Calculated properties

formula  space group  case  method  remark  result  expt.
IrLa₂O₅  I4̄  S dopant on an O site (next to 1 Ir), substituted fraction x = 1/20  r²SCAN  -  length of lattice vector a 9.199 Å; lattice parameter c 5.810 Å; average distance from the impurity site to its closest neighbour 1.715 Å; volume change per atom 3.056 %  -
Be₄Sn₄P₄Bi₃Sb  P1  -  HSE  -  ρ_calc 5.938 g/cm^3; mean nearest-neighbour distance 2.356 Å; length of lattice vector a 7.060 Å; unit-cell parameter b 7.068 Å; lattice parameter c 8.203 Å; mean bond length at the Bi site for 2-fold coordination 2.542 Å  -
Sn3Ge6Si14P  P1  close pair  GGA-PBEsol  -  theoretical gap between the highest occupied and lowest unoccupied levels 0.000 eV  -
ZrSc₃(0001) slab  P6₃/mmc  t_film = 7.6 Å  r2SCAN+D3(BJ)-ATM  -  vacuum work function 3.82 eV  -
Ga₆FeY₂  -  thin (111)-oriented layer, roughly 15 angstroms thick, using the ordered phase's crystallographic axes, outermost gallium atoms replaced by indium  GGA-PBEsol  -  theoretical bandgap 0.00 eV  -
zinc-blende AlP  F4̄3m  Se dopant on an Al site, substituted fraction x = 1/27  r²SCAN  -  length of lattice vector a 5.492 Å; average distance from the impurity site to the 4 nearest atoms 2.550 Å; volume change per atom 0.671 %  -
VTe₂  R3m  2D sheet, 3 ML  vdW-DF2  -  vacuum work function 5.20 eV  VTe2 (P-3m1): work function = 4.7 eV (film, 1 layer, (001) face, 300 K, synchrotron photoemission)
TaFeGe  P-62m  -  r²SCAN  without LO-TO splitting  highest-frequency Γ mode without LO–TO splitting 314 1/cm  -
AlMn(100) slab  Pmma  t_film = 14.9 Å  GGA-PBEsol  -  total magnetic moment per atom 1.18 μB/atom  -
InSbSe  -  2D sheet  SG4  doubtful  VBM depth below vacuum 5.06 eV  -
LuScPd2  Immm  -  PET-OMAD-S (machine-learned potential)  -  V/N 18.5 Å³/atom  -
NbScO₄(110) slab  C2/m  t_film = 11.1 Å  LDA  -  VBM depth below vacuum 7.28 eV  -
AlB2-type ThSi₂  -  -  r2SCAN+SOC  -  DOS near E_F (about ±0.4 eV) 0.534 states/eV per atom  -
AuHfN  Pmmn  -  PET-OMat-S (machine-learned potential)  doubtful  wavenumber of the lowest-lying optical phonon at the Brillouin zone centre (negative if imaginary) 49.43 1/cm  -
IrI₃  C2/m  -  rVV10  -  formation enthalpy -0.51 eV per atom  -
chalcopyrite CuAlS2  I-42d  V substituting for Cu, 1 in 10  LDA  -  total spin moment per cell 4 Bohr magnetons; largest single-site spin moment (m_max) 3.490 Bohr magnetons  -